Simulation summary

## AgMnInS3 (space group P1), +2% biaxial strain in the (001) plane
DFT (LDA) results
total magnetic moment per atom: 0.00 μB/atom

## cubic CrFeCoSn (space group #216)
DFT (LDA) results
total magnetic moment per atom: 0.75 μB/atom

## tetragonal Ti₄CoAg (space group #123)
DFT-r2SCAN results
total magnetic moment per atom: 0.09 μB/atom

## cubic MnFe₅ (space group #216), 5 GPa
OFR2 results
total magnetic moment per atom: 2.38 μB/atom

## trigonal TiV₃C₂ (space group #156), lattice fixed to that of TiTa₃C₂
PBEsol+SOC results
total magnetic moment per atom: 0.13 μB/atom

## tetragonal MnRuSn₄ (space group #97)
MS2 results
total magnetic moment per atom: 0.52 μB/atom

## TaV2MoO6 (space group R3), at 7.5 GPa
PBEsol+SOC results
remark: doubtful
total magnetic moment per atom: 0.30 μB/atom

## rhombohedral KFeO₃ (space group #146)
DFT-r2SCAN results
total magnetic moment per atom: 0.00 μB/atom

## MnZnCo2Se4 (space group P-42m)
DFT-HSE06 results
total magnetic moment per atom: 1.38 μB/atom

## hexagonal NbCo₅ (space group #189), lattice fixed to that of MnCo₅
mBEEF results
total magnetic moment per atom: 1.01 μB/atom

## orthorhombic FeMn₃PtNi₄ (space group #44)
BEEF-vdW results
remark: not the ground state
total magnetic moment per atom: 1.60 μB/atom

## rhombohedral PbMoF₆ (space group #148)
LDA+U+SOC results
total magnetic moment per atom: 0.25 μB/atom

## Rh2MnAl (space group P4/mmm)
v2-sregTM results
total magnetic moment per atom: 1.02 μB/atom

## Heusler MnCo₂Sn, +3% (001) biaxial strain, out-of-plane dimension fixed
PBEsol+SOC results
total magnetic moment per atom: 1.26 μB/atom
measured: unstrained MnCo2Sn (Fm-3m): saturation moment per atom = 1.235 μB (powder, 5 K, SQUID)

## NiNbVO6 (space group P1)
DD-RSH-CAM results
total magnetic moment per atom: 0.22 μB/atom

## orthorhombic Na₂FeBr₄ (space group #65)
WC results
total magnetic moment per atom: 0.57 μB/atom

## trigonal SrCuO₆I (space group #149), [1-100] axis strained uniaxially by -0.75%
r2SCAN+D4 results
total magnetic moment per atom: 0.22 μB/atom

## tetragonal Sr₂MnSnO₆ (space group #87), +2.4% equibiaxial strain in (001)
LDA+U results
total magnetic moment per atom: 0.30 μB/atom

## rhombohedral La₂VNiO₆ (space group #148)
HISS results
remark: not the ground state
total magnetic moment per atom: 0.30 μB/atom

## tetragonal Cr₆MnCoSn₄ (space group #107)
N12 results
remark: doubtful
total magnetic moment per atom: 0.03 μB/atom

## trigonal TaTi₄VC₃ (space group #156)
DFT-PBEsol results
total magnetic moment per atom: 0.04 μB/atom

## FeGe2 (space group Fmmm)
DFT-HSE06 results
total magnetic moment per atom: 0.00 μB/atom

## cubic Ni₂GeO₄ (nickel orthogermanate) (space group #227), 4 GPa
r2SCAN+rVV10 results
total magnetic moment per atom: 0.57 μB/atom

## L10 iron platinum, 6 GPa
WC results
total magnetic moment per atom: 1.61 μB/atom
measured: FePt (P4/mmm) at ambient pressure: net moment = 1.7 μB/atom

## tetragonal MnNi₅ (space group #123)
DFT-r2SCAN results
remark: not the ground state
total magnetic moment per atom: 1.21 μB/atom

## orthorhombic ZrVCu (space group #74), lattice fixed to that of ZrVIr
DFT-PBEsol results
total magnetic moment per atom: 0.14 μB/atom

## tetragonal Fe₂Co (space group #139)
OFR2 results
total magnetic moment per atom: 2.36 μB/atom

## orthorhombic Co₅Ti (space group #38)
DFT-r2SCAN results
remark: doubtful
total magnetic moment per atom: 1.03 μB/atom

## cubic Cu₃Ni (space group #225), lattice fixed to that of Cu₃Al
DFT-PBEsol results
total magnetic moment per atom: 0.00 μB/atom

## cubic MnFePtGa (space group #216), lattice fixed to that of MnFeNiGa
DFT-r2SCAN results
total magnetic moment per atom: 1.06 μB/atom

## rhombohedral LiFeHf₂O₆ (space group #146), lattice fixed to that of LiFeTi₂O₆
Hartree-Fock results
total magnetic moment per atom: 0.50 μB/atom

## MnAl2Pd9 (space group P-3m1)
DFT-PBEsol results
total magnetic moment per atom: 0.34 μB/atom